## MgTa2O6 (space group P42/mnm), at 4 GPa
GGA-PBEsol results
lattice parameter a: 4.692 Å
unit-cell edge length c: 9.136 Å
density ρ: 7.962 g cm⁻³
average nearest-neighbor distance: 1.983 Å
minimum first-shell coordination distance d_min of Ta: 1.969 Å
longest Ta–X distance (X = first-shell neighbor): 1.989 Å
experimental value: MgTa2O6 (P42/mnm) at ambient pressure: a = 4.714, c = 9.204 Å (300 K, powder X-ray diffraction)

## Cd3SSe2 (space group R3), (0001)-plane biaxial strain: +1%
r²SCAN results
lattice parameter a: 7.491 Å
unit-cell edge length c: 20.75 Å
density ρ: 5.208 g cm⁻³
average nearest-neighbor distance: 2.602 Å
minimum first-shell coordination distance d_min of Se: 2.648 Å
longest Se–X distance (X = first-shell neighbor): 2.682 Å

## Ga2NAs (space group P3m1), (0001)-plane biaxial strain: -1.2%
r²SCAN results
lattice parameter a: 3.558 Å
unit-cell edge length c: 11.98 Å
density ρ: 5.778 g cm⁻³
average nearest-neighbor distance: 2.110 Å
minimum first-shell coordination distance d_min of As: 2.317 Å
longest As–X distance (X = first-shell neighbor): 2.465 Å

## half-Heusler ZrCoBi
GGA-PBEsol results
lattice parameter a: 6.140 Å
density ρ: 10.30 g cm⁻³
average nearest-neighbor distance: 2.659 Å
experimental value: a = 6.174 Å (polycrystal, X-ray diffraction)

## Ti2NbN3 (space group Immm)
GGA-PBE results
lattice parameter a: 3.041 Å
lattice parameter b: 4.311 Å
unit-cell edge length c: 9.161 Å
density ρ: 6.378 g cm⁻³
average nearest-neighbor distance: 2.128 Å
minimum first-shell coordination distance d_min of Ti: 2.117 Å

## Pb3SeO6 (space group Cmcm), at 6 GPa
r2SCAN+rVV10 results
lattice parameter a: 10.27 Å
lattice parameter b: 11.13 Å
unit-cell edge length c: 5.733 Å
density ρ: 8.072 g cm⁻³
average nearest-neighbor distance: 1.945 Å
minimum first-shell coordination distance d_min of Se: 1.635 Å

## TlGaSeTe (space group P-6m2), (0001)-plane biaxial strain: +1.5%
PBE+D3(BJ) results
lattice parameter a: 4.187 Å
unit-cell edge length c: 16.20 Å
density ρ: 6.491 g cm⁻³
average nearest-neighbor distance: 2.662 Å
minimum first-shell coordination distance d_min of Tl: 2.741 Å
longest Tl–X distance (X = first-shell neighbor): 2.864 Å

## Ti4Hf4CN7 (space group Amm2), under an applied pressure of 20 GPa
GGA-PBEsol results
lattice parameter a: 4.291 Å
lattice parameter b: 8.580 Å
unit-cell edge length c: 8.582 Å
density ρ: 10.67 g cm⁻³
average nearest-neighbor distance: 2.109 Å
minimum first-shell coordination distance d_min of Hf: 2.119 Å

## tetragonal PbTiO3, (001)-plane biaxial strain: +0.8%
GGA-PBEsol results
lattice parameter a: 3.906 Å
unit-cell edge length c: 4.108 Å
density ρ: 8.029 g cm⁻³
average nearest-neighbor distance: 2.008 Å
minimum first-shell coordination distance d_min of Pb: 2.521 Å
longest Pb–X distance (X = first-shell neighbor): 2.795 Å
experimental value: unstrained PbTiO3 (P4mm): density 7.9 g/cm³ (single crystal); unstrained PbTiO3 (tetragonal perovskite, P4mm): a = 3.902, c = 4.143 Å

## Co6ZnGeC2 (space group P4/mmm)
DFT-LDA results
lattice parameter a: 3.649 Å
unit-cell edge length c: 7.322 Å
density ρ: 8.785 g cm⁻³
average nearest-neighbor distance: 1.966 Å
minimum first-shell coordination distance d_min of C: 1.796 Å
longest C–X distance (X = first-shell neighbor): 1.864 Å

## CaHfPd4P4 (space group C2/m)
GGA-PBE results
lattice parameter a: 10.90 Å
lattice parameter b: 4.011 Å
unit-cell edge length c: 8.309 Å
density ρ: 7.551 g cm⁻³
average nearest-neighbor distance: 2.411 Å
conventional unit-cell parameter β: 111.6 deg

## Hf2TaS5Se (space group P3m1), +1% uniaxial strain parallel to [1-100]
PBE+D3(BJ) results
lattice parameter a: 3.551 Å
unit-cell edge length c: 17.43 Å
density ρ: 6.822 g cm⁻³
average nearest-neighbor distance: 2.527 Å
minimum first-shell coordination distance d_min of Ta: 2.493 Å
longest Ta–X distance (X = first-shell neighbor): 2.626 Å

## KLaTi2O6 (space group Amm2), -0.5% biaxial strain in the (001) plane
GGA-PBEsol results
lattice parameter a: 7.760 Å
lattice parameter b: 5.465 Å
unit-cell edge length c: 5.512 Å
density ρ: 5.252 g cm⁻³
average nearest-neighbor distance: 2.077 Å
minimum first-shell coordination distance d_min of La: 2.621 Å

## Ga5AlN6 (space group Cm), (001)-plane biaxial strain: -1.2%
GGA-PBEsol results
lattice parameter a: 11.54 Å
lattice parameter b: 3.132 Å
unit-cell edge length c: 7.590 Å
density ρ: 5.761 g cm⁻³
average nearest-neighbor distance: 1.917 Å
minimum first-shell coordination distance d_min of Al: 1.889 Å

## PtNi3Ge2Si2 (space group Pm), under an applied pressure of 6 GPa
GGA-PBE results
lattice parameter a: 5.328 Å
lattice parameter b: 3.460 Å
unit-cell edge length c: 5.772 Å
density ρ: 8.937 g cm⁻³
average nearest-neighbor distance: 2.331 Å
minimum first-shell coordination distance d_min of Pt: 2.358 Å

## K3Gd3AlAs4 (space group P63mc)
PBE+U results
lattice parameter a: 10.30 Å
unit-cell edge length c: 6.892 Å